[PBE] SnGeSe2 (space group Pmc2_1), -1% uniaxial strain parallel to [100]: reciprocal of the direction-averaged inverse hole effective mass = 0.349 mₑ
[LDA] TlI, sheet, +3% biaxial strain in its plane: calculated VBM–CBM gap = 2.57 eV
[PET-MAD-S 1.6 (machine-learned potential)] HfTiCu2Ge2 (space group Cmcm): Hill-averaged shear modulus G_H = 70.25 GPa, isotropic Young's modulus in the Voigt–Reuss–Hill (VRH) scheme = 179.4 GPa, max. Γ phonon freq. (computed cell) = 266.6 cm-1, total energy with respect to the I4mm-ordered phase = 1.276 meV/atom
[PBE] Hf2CN (space group R-3m), -0.5% uniaxial strain parallel to [100]: atomic volume = 12.1 A^3/atom
[PBE] ZnInAlO4 (space group Imma), under +1.12% shear between [100] and [001]: strain energy per atom = 0.433 meV/atom, shear stress τ = 1.073 GPa
[PBEsol] As2O2Te (space group R3m) (remark: doubtful: it includes the strain energy of another functional's geometry): E_f = -0.36 eV/atom
[PBE] SnGe7Si4 (space group Cm), (010) in-plane biaxial strain of -1.5%: lattice parameter a = 14.84 Å, length of lattice vector b = 4.072 Å, unit cell dimension c = 9.512 Å, mass per unit volume = 4.443 g/cc, mean distance to the closest neighbouring atom = 2.420 Å, shortest Si–X distance (X in the first shell) = 2.347 Å
[PBEsol] LaGeAs (space group I-4m2): average DOS within approximately ±0.2 eV of the Fermi level = 0.483 states/eV per atom
[rVV10] PdNi (space group R-3m): average DOS within approximately ±0.2 eV of the Fermi level = 1.502 states/eV per atom, average Fermi velocity = 2.987 10⁵ m/s, spin polarization ratio near the Fermi energy = -75.85 %, maximum local spin moment = 0.816 μB
[PET-OMat-S+D3(BJ) (machine-learned potential)] 1T-HfS2, (0001) in-plane biaxial strain of +1%: atomic volume = 21.8 A^3/atom
[PBE+U] Ag14Mn2O9 (space group P3): lattice parameter a = 7.336 Å, unit cell dimension c = 8.782 Å
[PET-OMat-S (machine-learned potential)] Sn11Si (space group Cm) (remark: without LO-TO splitting): highest Γ-point phonon frequency = 290 cm-1
[PBEsol] Sc2RuBiO6 (space group R3), (0001) in-plane biaxial strain of -0.75% (remark: doubtful: the smearing may have much effect on the result): net magnetization = 0.10 μB per atom
[PBE+D3(BJ)] CuSnO2 (space group P4mm): atomic volume = 15.1 A^3/atom
[PBE] Ti2CSn MAX phase (space group P63/mmc): atomic volume = 15.1 A^3/atom
[PBE] NiPt (space group R-3m), at the lattice parameters of IrPt: net magnetization = 0.51 μB per atom [measured: unstrained Ni0.5Pt0.5 (alloy, Fm-3m): saturation moment per atom = 0.22 μB (average moment per atom)]
[LDA] La2TaNbO8 (space group P2) (remark: doubtful: it includes the strain energy of another functional's geometry): E_f = -3.54 eV/atom
[r2SCAN] Hf2GeSiO8 (space group I-4) (remark: doubtful): reciprocal of the direction-averaged inverse hole effective mass = 1.477 mₑ
[PBE] KNbS3 (space group R3m), -1.5% uniaxial strain parallel to [0001]: strain averaged over the two transverse directions = 0.352 %
[PBEsol] ScGaN2 (space group P2/m): reciprocal of the direction-averaged inverse hole effective mass = 0.508 mₑ
[r2SCAN] NiZrP2 (space group P4/nmm): average DOS within approximately ±0.2 eV of the Fermi level = 0.362 states/eV per atom, Hill-averaged shear modulus G_H = 83.83 GPa, isotropic Young's modulus in the Voigt–Reuss–Hill (VRH) scheme = 214.4 GPa, C11 = 275.9 GPa, C12 = 92.29 GPa, C13 = 114.9 GPa
[r2SCAN] Th3Al2 (space group P4/mbm), +3% (001) biaxial strain, out-of-plane dimension fixed (remark: without LO-TO splitting): highest Γ-point phonon frequency = 276 cm-1
[LDA] TiS2 (space group P-3m1), (0001) in-plane biaxial strain of +1.5% (remark: doubtful): average DOS within approximately ±0.2 eV of the Fermi level = 0.191 states/eV per atom
[PBEsol] Cd2Sn2S3Se (space group Cm), P = 6 GPa: maximum first-shell Cd–neighbour separation r_max = 2.746 Å, relative volume change = -7.540 %
[LDA] W2MoReS8 (space group Pmm2): atomic volume = 16.8 A^3/atom
[GW (G0W0@PBE)] double perovskite Ba2YNbO6: calculated VBM–CBM gap = 4.39 eV [measured: band gap = 3.8 eV (powder, diffuse reflectance)]
[SevenNet-0+D3(BJ) (machine-learned potential)] MgCd2HgTe4 (space group Pm), -2.25% uniaxial strain along [010]: atomic volume = 34.3 A^3/atom
[RPBE] ZrVP (space group Pnma): calculated VBM–CBM gap = 0.00 eV
[PBE] hexagonal BaCl2, -2% uniaxial strain parallel to [0001]: strain energy per atom = 1.595 meV/atom, axial stress under uniaxial loading (tensile positive) = -0.731 GPa
[LDA] Sn4Hf3GeN8 (space group Pm): shortest Sn–X distance (X in the first shell) = 2.174 Å, maximum first-shell Sn–neighbour separation r_max = 2.265 Å
[PBE] PtNi3Ge4 (space group Pm), (100) in-plane biaxial strain of +0.75%: average DOS within approximately ±0.2 eV of the Fermi level = 0.331 states/eV per atom
[LDA] CsTiBr3 (space group P6_3/mmc) (remark: doubtful: the k-mesh, or the interpolation on it, may be too coarse): net magnetization = 0.26 μB per atom